| formula | space group | system | functional | remark | top zone-centre optical mode [1/cm] | expt. |
|---|---|---|---|---|---|---|
| TlBiS2 | R-3m | +1.5% biaxial strain in the (0001) plane | r²SCAN | without LO-TO splitting | 236 | - |
| InGaSSe | P-6m2 | - | PBE+D3(BJ) | without LO-TO splitting | 318 | - |
| Sb2S3 | - | free-standing 2D crystal | PET-MAD-S 1.6 (machine-learned potential) | without LO-TO splitting | 278 | - |
| MoNi | P4/mmm, #123 | - | r²SCAN | without LO-TO splitting | 244 | - |
| zinc-blende AlN | - | - | PW91 | without LO-TO splitting | 638 | AlN (F-43m): highest zone-centre phonon = 646 cm⁻¹ (film, infrared spectroscopic ellipsometry) |
| ordered NaAgSe0.5Te0.5 | P4mm, #99 | - | r2SCAN+D3(BJ) | without LO-TO splitting | 178 | - |
| Ti3InN4 | Pm-3m, #221 | - | PBEsol | without LO-TO splitting | 626 | - |
| As2Se3 | C2/m | - | SevenNet-l3i5+D3(BJ) (machine-learned potential) | without LO-TO splitting | 236 | - |
| SrAuMnAs2 | I-4m2, #119 | - | SevenNet-0 (machine-learned potential) | without LO-TO splitting | 153 | - |
| Cd4Hg2S5Te | P3m1, #156 | - | PET-MAD-S 1.6+D3(BJ) (machine-learned potential) | without LO-TO splitting | 297 | - |
| La4Y2O9 | R3, #146 | under biaxial strain of +1% in the (0001) plane, other dimensions fixed | MACE-MPA-0 (machine-learned potential) | without LO-TO splitting | 493 | - |
| Cu2Co3Ni3 | P4mm | - | MACE-MPA-0 (machine-learned potential) | without LO-TO splitting | 254 | - |
| Ge3C | P-4m2, #115 | - | LDA | without LO-TO splitting | 570 | - |
| PtCdSeTe | P4/mmm | - | PBEsol | without LO-TO splitting | 179 | - |
| ordered MgSe0.25Te0.75 | P3m1, #156 | +0.5% equibiaxial strain in (0001) | PBE | without LO-TO splitting | 292 | - |
| CaHfAu2Sn4 | P4/mmm, #123 | - | PET-OMAD-S (machine-learned potential) | without LO-TO splitting | 215 | - |
| Ge3S2Se | I4/mmm | - | PET-MAD-S 1.6 (machine-learned potential) | without LO-TO splitting | 193 | - |
| ordered GaAs0.5Sb0.5 | P-4m2, #115 | at the lattice parameters of In2AsSb | PET-OMat-S (machine-learned potential) | without LO-TO splitting | 174 | - |
| HfZrN2 | P4/mmm | -1% biaxial strain in the (001) plane | PET-MAD-S 1.6 (machine-learned potential) | without LO-TO splitting | 519 | - |
| AlB2-type TiB2 | P6/mmm | +3.38% shear strain between [0001] and [1-100] | SevenNet-0 (machine-learned potential) | without LO-TO splitting | 795 | - |
| Mn2PtNi | Pmmm, #47 | +1.5% equibiaxial strain in (001) | LDA | doubtful; without LO-TO splitting | 297 | - |
| 8H-ZnS | P6_3mc, #186 | - | r²SCAN | without LO-TO splitting | 342 | ZnS (F-43m): highest zone-centre phonon = 276.9 cm⁻¹ (inelastic neutron scattering at room temperature) |
| C11b Hf2Cu | - | - | PBEsol | without LO-TO splitting | 162 | - |
| ordered Hf0.5Zr0.5O2 | Cmmm, #65 | under biaxial strain of +3% in the (001) plane, other dimensions fixed | PBEsol | without LO-TO splitting | 714 | - |
| L12 AuCu3 | - | +2% [001] uniaxial strain | r²SCAN | without LO-TO splitting | 222 | - |
| RuCo3Si8 | C2/m | - | MACE-MPA-0 (machine-learned potential) | without LO-TO splitting | 356 | - |
| ordered Cd0.5Hg0.5Se | P-4m2, #115 | -0.5% equibiaxial strain in (001) | PBEsol | without LO-TO splitting | 181 | - |
| Sc2CN | P4/mmm, #123 | - | PET-MAD-S 1.6 (machine-learned potential) | without LO-TO splitting | 508 | - |
| NbSSe | - | free-standing 2D crystal | SevenNet-0 (machine-learned potential) | without LO-TO splitting | 324 | - |
| Al2Cu | P-3m1 | +1.5% biaxial strain in the (11-20) plane | PBE | without LO-TO splitting | 321 | - |
| TlGaAs2 | P4/mmm, #123 | - | PET-MAD-S 1.6 (machine-learned potential) | without LO-TO splitting | 271 | - |
| Co2PtPd | Cmmm, #65 | - | PET-OMat-S (machine-learned potential) | without LO-TO splitting | 241 | - |